## C5CrTaTi3 (space group R3m), Mn substituting for Cr (Mn_Cr), 1 in 4
GGA-PBEsol results
lattice constant a: 3.046 angstrom
c-axis lattice parameter: 36.54 angstrom
mean dopant-site bond length (CN = 6): 2.063 angstrom
change in cell volume per atom: -0.204 %

## Al3Nb2Pt (space group P63/mmc)
MACE-MPA-0 (machine-learned potential) results
arithmetic mean of the Voigt and Reuss shear moduli: 83.44 GPa
polycrystalline Young's modulus (Hill): 215.3 GPa
elastic tensor component C11: 286.5 GPa
elastic tensor component C12: 102.5 GPa
elastic tensor component C13: 117.2 GPa
elastic tensor component C33: 293.6 GPa

## As2Sc3Te (space group P63/mmc), Se substituting for Te (Se_Te), 1 in 8
DFT-LDA results
density of states N(E) averaged over approximately EF ± 0.4 eV: 0.309 states/eV per atom

## tetragonal iron disilicide(110) surface, 5.7 Å film
HISS results
electron work function: 4.90 eV
observed: FeSi2 (Cmce): work function 4.7 eV (film, ultraviolet photoelectron spectroscopy)

## Co5RuTaTi (space group Pmm2)
SevenNet-0 (machine-learned potential) results
V/N: 12.4 Å³/atom

## ordered Ga0.5Al0.5P0.75As0.25 (space group P3m1)
HSE results
theoretical largest eigenvalue gap in the neighborhood of the Fermi level: 2.147 eV
theoretical E_gap (HOMO-LUMO): 2.147 eV

## S8Ta2VW (space group Imm2), neutral vacant S site (Va_S) (site 2 of 4), 24-atom cell, from the pure elements
r2SCAN+D3(BJ) results
defect formation energy: 3.36 eV

## Pb3SnSSe3 (space group Amm2), neutral Se vacancy (next to 4 Pb and 2 Sn), 32-atom cell, from the pure elements
r²SCAN results
defect formation energy: 2.31 eV